According to G₀W₀@r2SCAN (with r2SCAN's spin-orbit coupling added), Tl6SCl4 [P4/mnc] has a calculated G0W0+SOC direct band gap of 2.54 eV and a calculated energy of the minimum direct gap above Eg in G₀W₀ with SO coupling of 0.00 eV. According to DFT (PBE), the cerium beryllium carbide Ce2Be10C7 [I4/mmm] has a net magnetic moment μ of 0.00 μ_B/atom. According to r2SCAN+U, BiMn4O12Se3 [P1] has a calculated E_gap of 0.87 eV. According to DFT (r2SCAN), the lithium niobium vanadium fluoride LiNbVF6 [P4_2nm] has an average volume per atom of 11.6 A^3/atom. According to r2SCAN0, PrP3O9 [C2221] has an E_f of -2.79 eV/atom. At the DFT (r2SCAN) level, UO2Cl2 [Pnma] shows a ρ_calc of 5.25 g/cc, an energy relative to competing phases of -97 meV/atom and a cohesive energy per atom of 5.37 eV/atom. In experiments on it, the density is 5.28 g/cm³. At the DFT (PBE) level, the Hf-Pd compound HfPd3 [Pm-3m] shows a ρ_calc of 12.77 g/cc, an energy relative to competing phases of 13 meV/atom, a cohesive energy per atom of 5.24 eV/atom and a N(EF) of 0.15 per eV per atom. According to HSE06+D3, CuSbSCl2 [Cmcm] has a calculated E_gap of 1.49 eV. According to hybrid DFT (HSE06), In2GaAlO6 [P-6m2] has a B (HSE06) of 204 GPa, a HSE06 shear modulus G of 92 GPa and a Young's modulus E from the HSE06 hybrid functional of 240 GPa. At the DFT (r2SCAN) level, the barium cobalt sulfide BaCo4S4 [Cmmm] shows an E_f of -0.82 eV/atom. At the r2SCAN+rVV10 level, ZnIn2P2 [P-6m2] shows an E_f of -0.14 eV/atom. According to DFT (r2SCAN), PbFCl-type EuBrF [P4/nmm] has a ρ_calc of 6.46 g/cc, an energy relative to competing phases of -60 meV/atom and a cohesive energy per atom of 4.75 eV/atom. At the hybrid DFT (HSE06) level, Na2SiSe3 [Cmc21] shows a calculated minimum direct band gap of 3.38 eV. According to r2SCAN+rVV10, KLi3Br4 [Pmn21] has an average volume per atom of 28.0 A^3/atom. At the RPBE against the same structure level, BeAl2O4 [Fd-3m] (compare: structure) shows a DFT-RPBE total energy minus that of the lower structure reported for this attempt of 53 meV/atom. At the DFT (r2SCAN) level, the Sr-Au-Pb compound Sr6Au2Pb [Immm] shows an average volume per atom of 37.0 A^3/atom. At the r2SCAN+rVV10 level, the titanium vanadium oxide TiVO4 [Cmc2_1] shows an E_f of -2.99 eV/atom. According to r2SCAN+U, the iron chromium ruthenium oxide Fe2CrRuO6 [R3] has a maximum local magnetic moment of 3.88 μB, a magnetization of 0.46 T and a magnetic energy difference ΔE = E_other − EFM (lowest-energy other order) of -107 meV per magnetic atom. At the DFT (r2SCAN) level, the Lu-Fe-Co compound LuFeCo [Cmcm] shows an average volume per atom of 15.3 A^3/atom. At the r2SCAN+rVV10 level, the nickel sulfide NiS4 [P2/m] shows a ρ_calc of 3.57 g/cc, an energy relative to competing phases of 95 meV/atom, a cohesive energy per atom of 3.62 eV/atom and a N(EF) of 0.26 per eV per atom. At the DFT (PBE) level, the vanadium iron boride V2FeB4 [Immm] shows a net magnetic moment μ of 0.00 μ_B/atom. At the HSEsol level, the lithium copper telluride Li5CuTe3 [P3m1] shows a calculated E_gap of 2.49 eV. According to DFT (r2SCAN), CaAu [Pm-3m] has a net magnetic moment μ of 0.00 μ_B/atom. At the DFT (r2SCAN) level, ordered Hf0.375Zr0.625SiO4 [P2] shows an E_f of -3.43 eV/atom. According to hybrid DFT (HSE06), the lithium yttrium antimonide Li3YSb2 [P-3m1] has a calculated E_gap of 0.18 eV. According to DFT (r2SCAN), 4H-BaGeO3 [P63/mmc] has an E_f of -2.39 eV/atom. According to DFT (r2SCAN), TbNbO4 [P2/c] has an average volume per atom of 14.9 A^3/atom. In the lab, TbNbO4 (C2/c) shows a volume of 12.99 Å³/atom (296 K, diffraction). At the DFT (r2SCAN) level, Ba2Ag(PO4)2 [C2/m] shows a maximum local magnetic moment of 0.44 μB, a magnetization of 0.00 T and a magnetic energy difference ΔE = E_other − EFM (lowest-energy other order) of -41 meV per magnetic atom. According to DFT (PBE), Ta2W8Al5 [Cmmm] has an average volume per atom of 15.7 A^3/atom. According to DFT (r2SCAN), the Pd-Pt-Bi compound Pd5PtBi4 [Pmm2] (no spin) has a shear modulus of elasticity of 16 GPa and a tensile modulus of 46 GPa. At the DFT (r2SCAN) level, the yttrium beryllium boride YBeB2 [Pbam] shows a net magnetic moment μ of 0.00 μ_B/atom. According to DFT (r2SCAN), the Sr-Tl compound Sr5Tl3 [I4/mcm] has an average volume per atom of 39.4 A^3/atom.